Simulation summary

When ZrCo3B2 [R-3m] is calculated with PBE, the E_form is -0.6 eV per atom. We ran r2SCAN+rVV10 on CaCl2 [R-3m] and found that its volume is 27 Å³/atom. As measured, CaCl2 (Pnnm) has a volume of 28.09 Å³/atom (diffraction). We ran r2SCAN on Ag2SrSiTe4 [I222] and found that its calculated E_gap is 0.0 eV. We ran r2SCAN+rVV10 on TlSbSeS [Pm] and found that its magnetic moment per atom is 0.0 Bohr magnetons per atom. We ran r2SCAN+rVV10 on BaNi2GeP [Pnma] (spin-paired calculation) and found that its volume is 19 Å³/atom. We ran r2SCAN on Li2MgSnS4 [P4122] and found that its magnetic moment per atom is 0.0 Bohr magnetons per atom. When Li3Mn4O8 [P2] is calculated with r2SCAN+U, the largest atomic magnetic moment is 3.37 Bohr magnetons, the saturation magnetic polarisation Js is 1.24 T, the absolute DOS spin polarization at EF is 100 % and the energy advantage of parallel spin alignment over the best alternative arrangement is 17 meV per magnetic atom. We ran PBE on Ba2XeO6 [P-3m1] and found that its volume is 16 Å³/atom. When Cs3GdHg3O6 [R-3m] is calculated with PBE, the E_form is -1.3 eV per atom. We ran r2SCAN+rVV10 on K2HgSe2 [Ibam] and found that its E_form is -1.0 eV per atom. We ran HSE06, on r2SCAN+rVV10's cells on CsLaCdTe3 [Cmcm] and found that its pressure derivative of the HSE06 energy gap is -119.5 meV per GPa and its HSE06 band gap volume deformation potential is 2.21 eV. We ran r2SCAN+U on CeY2ScO6 [P-1] and found that its volume is 15 Å³/atom.